| Crystal | Symmetry | Case | measured | Theory | Remark | Result |
|---|---|---|---|---|---|---|
| FePtNi2 | I4/mmm | - | - | DFT (PBEsol) | - | density of states N(E) averaged over approximately EF ± 0.4 eV 1.008 states/eV per atom; spin polarization near the Fermi level -46.44 %; maximum atom-resolved spin moment 2.958 μ_B |
| WSnS4 | Pmmn | sheet, 1 layer | - | r2SCAN+rVV10+SOC | - | density of states N(E) averaged over approximately EF ± 0.2 eV 0.269 states/eV per atom |
| BaAl | R-3m | gallium dopant on an aluminum site, 1 out of 14 | - | vdW-DF3-opt1 | doubtful: it includes the strain energy of another functional's geometry | energy of substitution -0.4 eV |
| AuCu | R-3m | - | AuCu (P4/mmm): volume 14.39 Å³/atom (diffraction) | DFT (PBEsol) | - | average volume per atom 15 Å^3/atom |
| YRh4CuGa2 | P4/mmm | neutral Y vacancy, 32-atom cell | - | DFT (PBEsol) | - | density of states N(E) averaged over approximately EF ± 0.4 eV 0.682 states/eV per atom |
| CsBiSTe | R3m | - | - | PET-OMat-S (machine-learned potential) | without LO-TO splitting | ω_max(Γ) 194 cm^-1 |
| MgLa2(001) surface | Cmcm | film thickness 5.7 Å | - | HSE06 hybrid DFT | doubtful: the cells may differ in a second way, such as a distortion that only some of them made, so their differences needn't come from the stated change | density of states N(E) averaged over approximately EF ± 0.2 eV 1.011 states/eV per atom |
| Ir2Ni8Zn | C2/m | platinum dopant on an iridium site, 1 out of 6 | - | r2SCAN meta-GGA | - | a-axis length 12.76 Å; lattice parameter b 3.602 Å; lattice parameter c 5.686 Å; average distance from the dopant site to its 12 nearest neighbors 2.564 Å; ΔV/V (per-atom volumes) 0.280 % |
| RbNa2TaSe4 | I-42m | Br substituting for Se, 1 in 16 | - | r2SCAN meta-GGA | - | maximum atom-resolved spin moment 0.601 μ_B |
| ZrTi2Mo | P4/mmm | tungsten dopant on a titanium site, 1 out of 16 | - | mBEEF | - | density of states N(E) averaged over approximately EF ± 0.4 eV 1.316 states/eV per atom |
| IrBi3O7 | Cmcm | chlorine dopant on an oxygen site (site 2 of 4), 1 out of 28 | - | DFT (PBEsol) | - | energy of substitution 1.9 eV |
| Nb3In | P4/mmm | (110) surface, 12.0 Å film | - | optB86b-vdW | - | E_vac − EF 4.8 eV |